Within PET-OMAD-S+D3(BJ) (machine-learned potential), KSbS2 (P-3m1) is found to have a G_Hill of 23.46 GPa, a modulus of elasticity (Hill average) of 59.97 GPa, a C11 of 70.89 GPa, a C12 of 33.89 GPa, a C13 of 28.06 GPa and a C33 of 84.39 GPa.

CdWN2 (P63mc) was studied in GGA-PBEsol (remark: without LO-TO splitting), where its top zone-centre optical mode equals 733 cm^-1.

Within GGA-PBEsol, dicalcium cuprate (Immm) (uniaxially strained by -3% along [100]) is found to have a density of electronic states g(E) within roughly 0.2 eV on either side of the Fermi level of 0.117 states/eV per atom, a ΔE vs. the undeformed cell of 6.282 meV atom⁻¹ and a uniaxial stress σ (positive in tension) of -5.618 GPa.

Within PET-MAD-S 1.6+D3(BJ) (machine-learned potential), yttrium tantalate (I4_1/amd) is found to have a G_Hill of 48.11 GPa, a modulus of elasticity (Hill average) of 129.3 GPa, a C11 of 245.3 GPa, a C12 of 72.39 GPa, a C13 of 82.66 GPa and a C33 of 276.8 GPa. In the lab, YTaO4 (P2/c) shows a Young's modulus of 182 GPa (film, nanoindentation).